First-principles data

trigonal KSrSbF6 (P3, no. 143); DFT-r2SCAN; calculated band gap 5.3 eV
Co2(PO4)Cl (C2/c); r2SCAN+U; volume 13 Å³/atom; vs observed: volume 13.02 Å³/atom (diffraction)
tetragonal CoIr4Al5 (P4/mmm, no. 123); DFT-r2SCAN; volume 13 Å³/atom
tetragonal RbLi2SbS4 (I-42m, no. 121); DD-r2SCANH with spin-orbit coupling; calculated band gap 4.2 eV
Ca4La3As3 (P63mc); DFT-PBE; formation energy per atom -0.8 eV/atom
monoclinic As2TeSe2 (P2_1/c, no. 14); r2SCAN+rVV10; formation energy per atom -0.1 eV/atom
tetragonal PrMg8Pt (P4/m, no. 83); DFT-r2SCAN; D_calc 3.93 g/cc; E_compound − E_competing phases 129 meV atom⁻¹; DOS(EF) 0.63 per eV per atom
monoclinic Li4GeO3(O2) (Pm, no. 6); DFT-r2SCAN; formation energy per atom -1.8 eV/atom